Computed values

1. (21-1) HfO6Sr2Ti surface in P21/c: r2SCAN ionization energy 6.35 eV
2. SnB4O7 in Pmn21: HSE06 volume 8.5 Å³/atom
3. Ca4Cu3Ga in Pmc21: r2SCAN energy of formation -0.20 eV/atom
4. Au4C2Ti3 in P63/mmc: r2SCAN calculated band gap 0.00 eV
5. (10-12) AlB2-type Ni2Th surface, spin-paired calculation: r2SCAN surface energy 1.56 J/m2
6. FeRh2Zn in I4/mmm, (100) surface: r2SCAN surface energy 2.08 J/m2
7. AsBi7Ni4O24 in Cmme: r2SCAN+U volume 12.2 Å³/atom
8. TiNi3 in P63/mmc: r2SCAN with the RPA's correction mean energy of a set of vacancies with the RPA's correction 2.03 eV
9. Pd3Ta in Pmmn: r2SCAN energy of formation -0.48 eV/atom; vs experiment: Pd3Ta (I4/mmm): formation enthalpy = -144.4 kJ/mol, or -0.3742 eV/atom (direct synthesis calorimetry at 1473 K)
10. O12SnV4 in R-3: r2SCAN energy of formation -2.36 eV/atom
11. In4N6Zn5 in R-3m: r2SCAN mean surface energy of the equilibrium shape 0.83 J/m², share of the equilibrium shape on its main form of face 45 %, flatness of the equilibrium shape 1.52, elongation of the equilibrium shape 1, formation energy of a 5 nm particle 0.098 eV per atom
12. Mn2O12Si4Ti in P-1: r2SCAN+U+rVV10 density 3.33 g/cm³, energy above competing phases 64 meV/atom
13. Ba2Br4CaO5Si2 in P4212: HSE06 calculated least direct gap 5.40 eV, calculated band gap with spin-orbit coupling 5.35 eV
14. O4Pt2Th in I41/a: a fit to the RPA's screening (on r2SCAN's bands) inverse range of the screening 1.45 Å⁻¹
15. C3Ta2W in P-6m2: r2SCAN calculated band gap 0.00 eV
16. Cs4PbMg3I12 in R-3m, (10-14) surface: r2SCAN surface energy 0.11 J/m2
17. As5Li6O24SbZn6 in P1: r2SCAN volume 13.0 Å³/atom
18. SrMgSbI in P3m1, (11-20) surface: r2SCAN surface energy 0.48 J/m2
19. RhScTe in P63mc: r2SCAN density 7.60 g/cm³, energy above competing phases 174 meV/atom, cohesive energy 4.94 eV/atom
20. (001) Ag5In5O48S12Sn2 surface in P2/m: r2SCAN (remark: may be polar) surface energy 0.63 J/m2
21. GeTe4Zn2 in I-42m: r2SCAN+rVV10 density 5.60 g/cm³, energy above competing phases 17 meV/atom, cohesive energy 2.80 eV/atom
22. Cu2HgO4 in I41/a: r2SCAN volume 11.1 Å³/atom
23. Mg11BeSi12As24 in P1, (1-11) surface: r2SCAN surface energy 0.86 J/m2
24. Ba2HgSe2 in Cmcm: r2SCAN energy of formation -1.81 eV/atom
25. (11-22) BaO3Ti surface in P63/mmc: r2SCAN surface energy 1.01 J/m2
26. (10-11) C4HfTiW2 surface in P-3m1: r2SCAN surface energy 2.93 J/m2
27. Pd13Rh2Y5 in P4/mmm: r2SCAN energy of formation -0.81 eV/atom
28. Y4AgGe2Si3 in R-3m, (0001) surface: r2SCAN surface energy 1.29 J/m2
29. S2Ta3 in Aem2: r2SCAN bulk modulus 129 GPa
30. Ni6SbSn in P4/mmm: r2SCAN net moment 0.00 μB/atom
31. Sc2CO in R-3m: HSE06 calculated band gap 0.39 eV
32. (010) Er6I10Ir surface in P-1: r2SCAN (remark: on (010), next to Er) barrier to splitting adsorbed H2 in r2SCAN 0.93 eV, barrier to splitting gaseous H2 in r2SCAN 0.79 eV, transition-state energy for splitting H2 in r2SCAN 0.79 eV